Computed values

| crystal | space group | method | V/N [Å³ per atom] | measured |
|---|---|---|---|---|
| tetragonal Ti3W2Zn | P4/mmm | DFT (r2SCAN) | 15.8 | - |
| rhombohedral Ta2IrC | R-3m | DFT (r2SCAN) | 13.9 | - |
| rhombohedral LiAlO2 | R-3m | DFT (r2SCAN) | 9.7 | LiAlO2 (P41212): volume 10.52 Å³/atom (diffraction) |
| orthorhombic SrNb2O4 | Pbcm | r2SCANh | 13.4 | - |
| HgCdTe2 | R3m | DFT (r2SCAN) | 35.4 | - |
| orthorhombic BaAgAlAs2 | Cccm | hybrid DFT (HSE06) | 24.2 | - |
| C14 MgCo2 | - | DFT (r2SCAN) | 13.2 | - |
| hexagonal La2Ti4O11 | P6_3 | DFT (r2SCAN) | 11.3 | - |
| Cu3MoO6 | P1 | r2SCAN+U | 11.0 | - |
| orthorhombic TaRe2B | Pnma | DFT (r2SCAN) | 13.1 | - |
| monoclinic NaBiTi2O2F8 | C2 | r2SCANh | 14.2 | - |
| tetragonal ZnGa | I4_1md | DFT (r2SCAN) | 16.4 | - |
| monoclinic Tl2Sb2O(PO4)2 | P2_1/c | DFT-PBEsol | 17.7 | - |
| tetragonal Pd6PH2 | P4/mmm | DFT (r2SCAN) | 12.2 | - |
| monoclinic LiBa4AgRe2N8 | Pm | DFT (r2SCAN) | 17.5 | - |
| monoclinic Ta3O6N | Cm | hybrid DFT (HSE06) | 13.8 | - |